Calculations on a (2 0 1) slab of GaRhY [Pnma, no. 62] with DFT (r2SCAN) yield a surface energy of 1.5 J/m². With DFT (r2SCAN), we obtain for Rh4CaGe2 [P4_2/mnm, no. 136] an energy of formation of -0.6 eV per atom. Calculations on SnSr4N4 [P-1, no. 2] with DFT (r2SCAN) yield a volume of 19 Å³ per atom. With DFT (r2SCAN), we obtain for MgKSb [P4/nmm, no. 129] a net moment of 0.0 μB per atom. With r²SCANh, we obtain for rhombohedral PbNb2O6 [R3m] a volume of 14 Å³ per atom. Experimentally, it has a volume of 13.62 Å³/atom (diffraction). With r²SCAN with spin-orbit coupling, by independent particles and with the shift to HSE06's gap, at long wavelengths, we obtain for ZnBeTe2 [P-4m2] (gap: HSE06, wavelength: 589, thickness: 500) a long-wave refractive index by independent particles with spin-orbit coupling of 2.69 and a long-wave birefringence by independent particles with spin-orbit coupling of 0.019. Calculations on Ga3Pd5La2 [Ibam, no. 72] with DFT (r2SCAN) yield a mean ε2 of the transitions between bands from 800 to 2500 nm of 41.9, a mean absorption of a small sphere in water from 700 to 1350 nm of 5.5 μm² per μm³ and a mean absorption of a small sphere in water from 400 to 700 nm of 20.0 μm² per μm³. Calculations on Li2NiTi4O20P4 [P-1, no. 2] with r²SCAN+U yield a bulk modulus of 115 GPa. Calculations on AuAsO4 [C2/c, no. 15] (temperature: 300, mass of: O, mass: 300.0) with Boltzmann equation in r²SCAN, with O's mass set to 300 yield a share of the lattice thermal conductivity that is tunnelling between modes at 300 K by the Boltzmann equation in r2SCAN, with one element's mass changed of 4.91 %, a share of the heat-carrying phonons' scattering that is by four-phonon collisions at 300 K by the Boltzmann equation in r2SCAN, with one element's mass changed of 22.6 %, a free path beyond which half of the heat is carried at 300 K by the Boltzmann equation in r2SCAN, with one element's mass changed of 14.7 nm, a lattice thermal conductivity along a at 300 K by the Boltzmann equation in r2SCAN, with one element's mass changed of 2.89 W/(m K), a lattice thermal conductivity along b at 300 K by the Boltzmann equation in r2SCAN, with one element's mass changed of 1.27 W/(m K) and a lattice thermal conductivity along c at 300 K by the Boltzmann equation in r2SCAN, with one element's mass changed of 2.90 W/(m K). With DFT (r2SCAN), we obtain for HfIr2Si [Cmcm, no. 63] a net moment of 0.0 μB per atom. With HSE06 (with r²SCAN's spin-orbit coupling added), we obtain for AuBiO2 [P2_1/m, no. 11] (gap: HSE06, wavelength: 633, thickness: 500) a theoretical band gap with spin-orbit coupling of 1.59 eV and a theoretical excess of the least direct gap over the band gap with spin-orbit coupling of 0.64 eV. Calculations on a (1 0 3) slab of La3P2S [Immm, no. 71] with r²SCAN+rVV10 yield a work function of 2.7 eV.